First-principles data

ordered CaSe0.5Te0.5 (space group R-3m), -2% biaxial strain in the (10-10) plane by PBE -> calculated band gap 1.44 eV
Nb3ReS4Se4 (space group P3m1), -1% biaxial strain in the (0001) plane by PBE+D3(BJ) -> density of states within about 0.4 eV of the Fermi level 0.685 states/eV per atom, energy relative to the unstrained cell 2.866 meV/atom, mean in-plane stress, positive in tension -2.095 GPa
B1 TiC by GFN1-xTB (tight binding) -> volume 9.8 Å³/atom; vs experimental value: volume = 10.13 Å³/atom (diffraction)
CuFeH4 (space group Cmmm) by PBEsol -> density 5.050 g/cm³, mean distance to the nearest neighbour 1.661 Å, lattice constant a 5.588 Å, lattice constant b 5.901 Å, lattice constant c 2.461 Å, mean distance from the H site to its 3 nearest neighbours 1.695 Å
Ge7Sn (space group P3m1) by PBEsol -> bulk modulus 62 GPa
Ba2FeNbO6 (space group P4/mmm), P4/mmm order with 33% unlike pairs by PBEsol (remark: not the ground state) -> net magnetic moment 0.39 μB/atom
ordered Si0.25Ge0.75 (space group P3m1), +1.5% biaxial strain in the (0001) plane by GW (G0W0@PBE) -> calculated smallest direct gap 0.523 eV
Al3GaSb4 (space group P-43m), +2% biaxial strain in the (001) plane, other dimensions held by PBEsol -> energy relative to the unstrained cell 8.448 meV/atom, mean in-plane stress, positive in tension 2.201 GPa
Na2TaNbO6 (space group P4/mmm), -4.5% biaxial strain in the (001) plane by LAK -> calculated band gap 2.53 eV
B3Al2As5 (space group C2) by PBE+D3(BJ) (remark: doubtful: it includes the strain energy of another functional's geometry) -> formation energy -0.04 eV/atom
InAlNSb (space group R3m), +4.5% shear strain between [0001] and [1-100] by PBE -> mean distance to the nearest neighbour 2.172 Å, shortest distance from Al to its first shell of neighbours 1.868 Å, longest distance from Al to its first shell of neighbours 1.868 Å
Sn2HfGeP4 (space group Cm) by MACE-MPA-0 (machine-learned potential) -> lowest optical phonon at the zone centre (negative if imaginary) -40.93 cm⁻¹
Ti3InN4 (space group Pm-3m) by rSCAN -> calculated band gap 0.00 eV
ordered ZnS0.5Te0.5 (space group R3m), -0.8% biaxial strain in the (0001) plane by PBE+D3 -> energy relative to the unstrained cell 1.153 meV/atom, mean in-plane stress, positive in tension -0.892 GPa
CaBe2Ge2 (space group P4/nmm) by PET-MAD-S 1.6 (machine-learned potential) -> formation energy -0.30 eV/atom
WNbC2 (space group P4/mmm) by PBEsol -> density of states within about 0.2 eV of the Fermi level 0.402 states/eV per atom, mean Fermi velocity 8.158 10⁵ m/s, shear modulus (Hill average) 205.7 GPa, Young's modulus (Hill average) 517.5 GPa, elastic constant C11 599.0 GPa, elastic constant C12 312.3 GPa
Na2Bi2S3Se (space group Imm2), -1.6% uniaxial strain along [001] by LDA (remark: doubtful: the k-points may have missed a band edge, or a crossing of bands) -> calculated band gap 0.50 eV
GeSi3O8 (space group Cmmm) by HSEsol -> calculated band gap 5.75 eV
Ga2NAs (space group P-4m2), +2.25% shear strain between [100] and [001] by PET-OMAD-S (machine-learned potential) -> lowest optical phonon at the zone centre (negative if imaginary) 110.5 cm⁻¹
TiSnS2Se2 (space group P3m1) by optB88-vdW (remark: doubtful: the gap is so narrow that the bands may be crossed or inverted) -> calculated smallest direct gap 0.297 eV
HfNbAlC (space group P-3m1) by PET-OMat-S (machine-learned potential) -> bulk modulus 144 GPa
LaAlTe3 (space group P3m1) by PBE+D3(BJ) -> calculated band gap 0.53 eV
YIn2N3 (space group C2/c), -4.5% biaxial strain in the (001) plane, other dimensions held by PBE0@PBE -> calculated band gap 3.08 eV
Co2Cu3 (space group R-3m) by PBE (remark: doubtful: it includes the strain energy of another functional's geometry) -> formation energy 0.07 eV/atom
W2SSe3 (space group P-3m1), P-3m1 order with 20% unlike pairs by HSE06 -> calculated band gap 1.25 eV
GaAlSbBi (space group P3m1) by PW91 -> lowest optical phonon at the zone centre (negative if imaginary) 34.80 cm⁻¹
tetragonal WO3 (space group P4/nmm), +1.6% biaxial strain in the (001) plane by GW (G0W0@PBE) -> calculated band gap 1.04 eV; vs experimental value: unstrained WO3 (phase not stated): band gap = 2.8 eV (orthorhombic)
Ba2RuTaO6 (space group P4/mmm), +3% biaxial strain in the (001) plane, other dimensions held by PET-OMat-S (machine-learned potential) -> energy relative to the unstrained cell 28.32 meV/atom, mean in-plane stress, positive in tension 10.15 GPa
InGaO3 (space group R-3) by PBE -> hole mass (harmonic mean over directions) 1.814 m_e
MgZnW2O8 (space group P2) by PBE -> shortest distance from W to its first shell of neighbours 1.809 Å, longest distance from W to its first shell of neighbours 2.156 Å
ordered Hf0.5Ti0.5N (space group P4/mmm) by PET-OMat-S (machine-learned potential) -> lowest optical phonon at the zone centre (negative if imaginary) 195.9 cm⁻¹
Bi2Sb2STe5 (space group Pm), +3% uniaxial strain along [100] by PBE+D3(BJ) -> longest distance from Bi to its first shell of neighbours 3.252 Å, mean transverse strain -1.037 %